PBEsol predicts that gallium replacing carbon (GaC) in Cs$_{2}$MgFeC$_{6}$N$_{6}$ (Fm-3m) (site fraction 1/12) (remark: doubtful: the cell isn't fully relaxed) has a calculated largest E$_{g}$ near the Fermi energy of 3.080 eV and a calculated HOMO-LUMO energy gap ΔE$_{HL}$ of 0.218 eV.
HSE12s gives a neutral Zn vacancy (next to 2 S and 2 Se) in CdZn3S3Se (Pma2) (32-atom cell) a calculated largest E$_{g}$ near the Fermi energy of 2.124 eV, a calculated HOMO-LUMO energy gap ΔE$_{HL}$ of 0.000 eV and a maximum site-projected spin moment of 0.386 μ_B.
HSE06 gives neutral Sc on the Na site (site 2 of 2) in Cl6 Li1 Na2 Sc1 (R3) (calculated in a cell of 40 atoms) a calculated largest E$_{g}$ near the Fermi energy of 3.525 eV, a calculated HOMO-LUMO energy gap ΔE$_{HL}$ of 0.000 eV, a net spin magnetisation per cell of 2 μ_B and a maximum site-projected spin moment of 0.479 μ_B.
evGW0@r2SCAN predicts that boron replacing carbon (BC) (site 2 of 4) in NaC$_{4}$N$_{3}$ (sodium tricyanomethanide) (P-1) (6.25% B-doped) has a calculated largest E$_{g}$ near the Fermi energy of 4.250 eV and a calculated HOMO-LUMO energy gap ΔE$_{HL}$ of 2.823 eV.
HISS predicts that neutral antisite lithium on the sulfur sublattice (LiS) in Li$_{2}$SO$_{4}$ (lithium sulfate) (Cmcm) (periodic cell with 42 atoms) has a calculated largest E$_{g}$ near the Fermi energy of 3.237 eV, a calculated HOMO-LUMO energy gap ΔE$_{HL}$ of 2.980 eV, a net spin magnetisation per cell of 5 μ_B and a maximum site-projected spin moment of 1.312 μ_B.
r2SCAN predicts that Ga substituting for Sn in K2SrSnBr6 (R3) (1 in 4) has a calculated largest E$_{g}$ near the Fermi energy of 2.234 eV and a calculated HOMO-LUMO energy gap ΔE$_{HL}$ of 0.336 eV.
EV93 predicts that iodine replacing selenium (ISe) (site 5 of 5) in Hf$_{3}$Pt$_{2}$Se$_{10}$ (C2/m) (5% I-doped) (remark: doubtful: the cells may differ in a second way, such as a distortion that only some of them made, so their differences needn't come from the stated change) has a calculated largest E$_{g}$ near the Fermi energy of 0.233 eV.
When undoped RuGe (B20 cubic, P213) is measured, the band gap is 0.15 eV (ceramic, electrical resistivity). HSE06 predicts that iridium replacing ruthenium (IrRu) in B20 RuGe (P2$_{1}$3) (site fraction 1/16) has a calculated largest E$_{g}$ near the Fermi energy of 0.415 eV and a calculated HOMO-LUMO energy gap ΔE$_{HL}$ of 0.000 eV.
TPSSh predicts that V$_{2}$SiO$_{5}$ (I4$_{1}$/amd) (remark: doubtful) has a calculated largest E$_{g}$ near the Fermi energy of 1.069 eV and a calculated HOMO-LUMO energy gap ΔE$_{HL}$ of 1.069 eV.
Measurements on undoped MgSiO3 (enstatite, Pbca) find a band gap of 8.8 eV (300 K, normal-incidence specular reflectance). r2SCAN predicts that palladium replacing silicon (PdSi) in akimotoite (magnesium metasilicate) (site fraction 1/14) (remark: doubtful) has a calculated largest E$_{g}$ near the Fermi energy of 3.433 eV.
DD-r2SCANH predicts that Rb$_{2}$In$_{2}$As$_{2}$O (C2/m) has a calculated largest E$_{g}$ near the Fermi energy of 1.803 eV and a calculated HOMO-LUMO energy gap ΔE$_{HL}$ of 1.803 eV.
Experiment gives TiS2 (P-3m1) a band gap of 0.3 eV (give or take 0.1, an indirect gap, at an unstated temperature, by angle-resolved photoemission, on a nearly stoichiometric sample). HSE12s predicts that TiS2 (I41/amd) has a calculated largest E$_{g}$ near the Fermi energy of 0.315 eV and a calculated HOMO-LUMO energy gap ΔE$_{HL}$ of 0.315 eV.
HSE06 gives arsenic replacing sulfur (AsS) in Ba$_{3}$Cr$_{2}$S$_{6}$ (R-3c) (site fraction 1/24) (remark: not the ground state) a calculated largest E$_{g}$ near the Fermi energy of 1.296 eV, a calculated HOMO-LUMO energy gap ΔE$_{HL}$ of 1.296 eV, a net spin magnetisation per cell of 23 μ_B and a maximum site-projected spin moment of 3.162 μ_B.
LAK predicts that gallium replacing silicon (GaSi) in TiSi$_{2}$C$_{3}$ (Imm2) (site fraction 1/10) has a calculated largest E$_{g}$ near the Fermi energy of 1.581 eV and a calculated HOMO-LUMO energy gap ΔE$_{HL}$ of 0.000 eV.
Experiment gives undoped La3NbO7 (phase not stated) a band gap of 3.9 eV (powder). MS-B86bl predicts that Y substituting for La (6-fold site) in La3NbO7 (Pnma) (1 in 12) has a calculated largest E$_{g}$ near the Fermi energy of 3.200 eV and a calculated HOMO-LUMO energy gap ΔE$_{HL}$ of 3.200 eV.
GW (G0W0@r2SCAN) gives Ca$_{4}$PdO$_{6}$ (R-3c) a calculated largest E$_{g}$ near the Fermi energy of 3.857 eV and a calculated HOMO-LUMO energy gap ΔE$_{HL}$ of 3.857 eV.
As measured, ZnSiAs2 (I-42d) has a band gap of 1.74 eV (chalcopyrite, 298 K, pseudodirect). PBEsol gives chalcopyrite ZnSiAs2 (I-42d) a calculated largest E$_{g}$ near the Fermi energy of 1.009 eV and a calculated HOMO-LUMO energy gap ΔE$_{HL}$ of 1.009 eV.
HSEsol predicts that BaSrSi (Pnma) has a calculated largest E$_{g}$ near the Fermi energy of 0.304 eV and a calculated HOMO-LUMO energy gap ΔE$_{HL}$ of 0.304 eV.
r2SCAN gives BaZrGeO$_{5}$ (C2/c) a calculated largest E$_{g}$ near the Fermi energy of 4.216 eV and a calculated HOMO-LUMO energy gap ΔE$_{HL}$ of 4.216 eV.
vdW-DF-cx predicts that mercury replacing indium (HgIn) in ordered In$_{0.4}$Al$_{0.6}$Sb (Cm) (site fraction 1/6) has a calculated largest E$_{g}$ near the Fermi energy of 0.442 eV and a calculated HOMO-LUMO energy gap ΔE$_{HL}$ of 0.000 eV.
LDA predicts that InGaAlAs$_{3}$ (C2) has a calculated largest E$_{g}$ near the Fermi energy of 0.383 eV and a calculated HOMO-LUMO energy gap ΔE$_{HL}$ of 0.383 eV.
revPBE0 gives antimony replacing sulfur (SbS) in Ba$_{3}$SSe$_{2}$ (C2/c) (site fraction 1/6) (remark: doubtful) a calculated largest E$_{g}$ near the Fermi energy of 1.515 eV.
HSE06 predicts that Mg$_{3}$CdZn$_{3}$O$_{7}$ (Cm) has a calculated largest E$_{g}$ near the Fermi energy of 2.858 eV and a calculated HOMO-LUMO energy gap ΔE$_{HL}$ of 2.858 eV.
HISS gives Cd$_{7}$S$_{2}$Se$_{3}$Te$_{2}$ (Cm) a calculated largest E$_{g}$ near the Fermi energy of 1.133 eV and a calculated HOMO-LUMO energy gap ΔE$_{HL}$ of 1.133 eV.